Computed values

Within r2SCAN meta-GGA, AlGa2InP2N2 [P2] (ε_[010] = +2%, uniaxial) is found to have a longest distance from P to its first shell of neighbours of 2.436 Å and a mean transverse strain of -0.669 %. Within HSE06 hybrid DFT, V2MoSe6 [P-6m2] (+1% uniaxial strain along [11-20]) is found to have a magnetic moment of 0.2 μB per atom. Within r2SCAN+rVV10, CoI3 [C2/m] (+1.6% uniaxial strain along [010]) is found to have an energy relative to the unstrained cell of 1.336 meV/atom and a uniaxial stress, positive in tension of 0.899 GPa. BiAgS2 [R-3m] was studied in HSE06@PBE, where its calculated band gap equals 1.1 eV. In experiments on BiAgS2 (alloy, Fm-3m), the band gap is 0.98 eV (295 K, UV-Vis-NIR absorption). Within DFT (PBEsol), ErPtSb [P42/mmc] is found to have a volume of 24 Å³ per atom. Ta3IrNi3Si5 [R3m] was studied in MACE-MPA-0 (machine-learned potential), where its lowest optical phonon at the zone centre (negative if imaginary) equals 28.83 cm⁻¹. Within GFN1-xTB (tight binding), Al5B2P2As5 [R3m] (remark: without LO-TO splitting) is found to have a highest zone-center phonon of 682 cm⁻¹. Within DFT (PBEsol), BiZnK [P4/nmm] (remark: without LO-TO splitting) is found to have a highest zone-center phonon of 153 cm⁻¹. Within r2SCAN meta-GGA, In5N3As2 [R3m] (on the lattice of In5N3P2) is found to have a mean distance to the nearest neighbour of 2.260 Å and a mean distance from the As site to its 4 nearest neighbours of 2.517 Å. Within DFT (PBEsol), Ni9Fe2Ge [P4/mmm] (remark: without LO-TO splitting) is found to have a highest zone-center phonon of 292 cm⁻¹. ZnCuSrAs2 [F222] (I-4m2 configuration) was studied in PET-OMAD-S (machine-learned potential), where its volume equals 20 Å³ per atom. Al2Ta2Ti [P4/mbm] was studied in optB88-vdW, where its volume equals 17 Å³ per atom. Within r2SCAN meta-GGA, CdAu2Te2 [P2_1/m] is found to have a density of states within about 0.2 eV of the Fermi level of 0.380 states/eV per atom. Al5PAs3Sb [C2] (ordering with C2 symmetry, 50% of pairs unlike) was studied in DFT (PBEsol), where its hole mass (harmonic mean over directions) equals 0.248 m_e, its shear modulus (Hill average) equals 37.86 GPa, its Young's modulus (Hill average) equals 96.28 GPa, its highest zone-centre vibration of the computed cell equals 413.8 cm⁻¹, its energy relative to the Imm2 order with 20% unlike pairs equals -2.894 meV/atom and its Poisson's ratio (Hill average) equals 0.271. Al2Rb2As2O [C2/m] was studied in DFT (PBEsol), where its formation energy equals -1.1 eV per atom. Within DFT-LDA, AuPt3La4 [Pmm2] is found to have a formation energy of -1.0 eV per atom. ordered MgSe0.8Te0.2 [I4/m] was studied in sX-LDA, where its calculated smallest direct gap equals 1.923 eV. Within r2SCAN meta-GGA, AgC5N6H3 [P2_1/c] (remark: doubtful: two programs disagree under PBEsol) is found to have a lattice constant a of 3.542 Å. Measurements on it find a = 3.546, b = 12.373, c = 14.679 Å (single crystal, single-crystal X-ray diffraction, on the paper's own axes). Pb4Hf3O10 [I4/mmm] was studied in r2SCAN meta-GGA, where its hole mass (harmonic mean over directions) equals 0.633 m_e. Within DFT (PBEsol), Ag3PS4 [Pmn2_1] (ε_[010] = -1.2%, uniaxial) is found to have a hole mass (harmonic mean over directions) of 0.758 m_e, an energy relative to the unstrained cell of 0.304 meV/atom and a uniaxial stress, positive in tension of -0.392 GPa. ordered Sn1.5Si1.5N4 [Pm] was studied in HSE06 hybrid DFT, where its volume equals 13 Å³ per atom. ordered HgSe0.8Te0.2 [R3m] ((0001) in-plane biaxial strain of -1.5%) was studied in AM05, where its volume equals 31 Å³ per atom. Au3K2CsC6 [C2/m] was studied in vdW-DF, where its hole mass (harmonic mean over directions) equals 0.809 m_e. V2MgP2O10 [C2/m] was studied in HSE06 hybrid DFT, where its lattice constant a equals 8.847 Å, its lattice constant b equals 6.362 Å, its lattice constant c equals 6.339 Å, its density equals 3.303 g/cm³, its mean distance to the nearest neighbour equals 1.580 Å and its β of the conventional cell equals 101.2 °. Within DFT (PBEsol), RuMn [P4/mmm] is found to have a magnetic moment of 0.0 μB per atom. FeC4O4 [Ibam] was studied in r2SCAN+rVV10, where its calculated smallest direct gap equals 2.385 eV. Within evGW@r2SCAN, C14H16Cl2N2O6 [P-1] is found to have a calculated band gap of 4.8 eV. Within HSE06 hybrid DFT, FeCsI2Br [C2/m] (parallel spin configuration) is found to have a calculated band gap of 2.6 eV. Within HSE12, PdRhLa2B2N2 [P-4m2] is found to have a volume of 14 Å³ per atom. Ni5PdPtCo [P4/mmm] (ε_[110] = +1%, uniaxial) was studied in MS0, where its density of states within about 0.2 eV of the Fermi level equals 0.901 states/eV per atom, its spin polarisation near the Fermi level equals -61.89 % and its largest spin moment on one atom equals 2.018 μB. CdPb3S4 [Pmm2] was studied in PET-OMat-S (machine-learned potential), where its bulk modulus equals 35 GPa. C4H12I4N2 [P-1] was studied in HLE17 (remark: doubtful), where its electron effective mass equals 2.57 electron masses.